FeBi3O6 (space group Cmc2_1, no. 36) by r2SCAN => cell volume per atom 15.3 Å³/atom
HfTa2B4 (space group Immm), (015) surface by r2SCAN => work function φ 4.53 eV
NaCl-type BaTe by the RPA on a second structure type (on r2SCAN's orbitals) => relative energy of the zincblende structure in the random-phase approximation 376 meV/atom, absolute RPA energy difference from the zinc-blende structure 376 meV/atom
AlZn2AgTe4 (space group I-42m, no. 121) by r2SCAN+rVV10 => magnetic moment per atom 0.00 μ_B/atom
Ti5Sb (space group C2/m) by r2SCAN => incompressibility 108 GPa
Zn3TeSe2 (space group Cc, no. 9) by HSEsol => theoretical minimum direct energy gap 2.17 eV, theoretical Eg^SOC 1.98 eV, theoretical density 5.53 g/cc, formation energy ΔEcp relative to the most competing phases 14 meV/atom
BaHf(BO3)2 (space group R-3c) by HSE06 => theoretical minimum direct energy gap 6.59 eV, theoretical Eg^SOC 6.59 eV
GaScO3 (space group Pm-3m, no. 221) by evGW0 from r2SCAN => smallest direct gap from eigenvalue self-consistent GW0 4.23 eV
tetragonal Ru2Si3(102) surface (space group P-4c2, no. 116) by r2SCAN (remark: may be polar) => E_surf 1.83 J m-2
Hg3CuPd4 (space group P4/mmm, no. 123) by r2SCAN => formation energy per atom -0.20 eV atom⁻¹
MnAs2O6 (space group P-31m, no. 162) by r2SCAN+U => theoretical density 5.29 g/cc, formation energy ΔEcp relative to the most competing phases -57 meV/atom
Th2Fe17 (space group R-3m) by r2SCAN => theoretical density 8.75 g/cc, formation energy ΔEcp relative to the most competing phases 13 meV/atom, crystal binding energy relative to isolated atoms 4.79 eV atom⁻¹, N(EF) 0.63 per eV per atom
NiCaBN (space group P4/nmm, no. 129) by r2SCAN+DMFT at 600 K, paramagnetic => DMFT instantaneous local magnetic moment 0.780 Bohr magnetons, local magnetic moment at long times in dynamical mean-field theory 0.01 Bohr magnetons, DMFT bandgap Eg in the PM phase 0.0 eV
Ga2Mn5Si (space group I4/mmm, no. 139) by r2SCAN => μ_0M (r2SCAN) 0.76 T
ZnIn2SnP4 (space group I-42m), (101) surface by r2SCAN => E_surf 0.84 J m-2
SrPrMgRuO6 (space group Pc) by HSE06 (remark: 4f levels left out) => theoretical minimum direct energy gap 2.59 eV, theoretical Eg^SOC 2.46 eV
BiSr2(101) surface (space group I4/mmm, no. 139) by r2SCAN+rVV10 => E_surf 0.60 J m-2
pilsenite (Bi4Te3) (space group R-3m, no. 166), (10-17) surface plane by r2SCAN+D4 => E_surf 0.39 J m-2
RhZrSb (space group F-43m, no. 216) by r2SCAN+rVV10 => cell volume per atom 20.6 Å³/atom
MoTi4C5 (space group R-3m, no. 166) by PBEsol+DMFT at 600 K with a fixed double counting, paramagnetic => DMFT bandgap Eg in the PM phase 0.0 eV, DMFT mass enhancement 1.07, DMFT-calculated electronic heat capacity coefficient per f.u. 5.5 mJ/(mol K²), DMFT instantaneous local magnetic moment 1.729 Bohr magnetons, local magnetic moment at long times in dynamical mean-field theory 0.07 Bohr magnetons
SrAg3F6 (space group Cmmm) by r2SCAN => magnetic moment per atom 0.00 μ_B/atom
TiCoPt (space group Cmcm) by r2SCAN => incompressibility 190 GPa
geikielite (TiMgO3) (space group R-3, no. 148) by r2SCAN => formation energy per atom -3.24 eV atom⁻¹; vs experimental value: formation enthalpy -1572 kJ/mol (powder, 298 K, quoted from thermochemical tables)
SrMg2O3 (space group Cmc21) by r2SCAN => magnetic moment per atom 0.00 μ_B/atom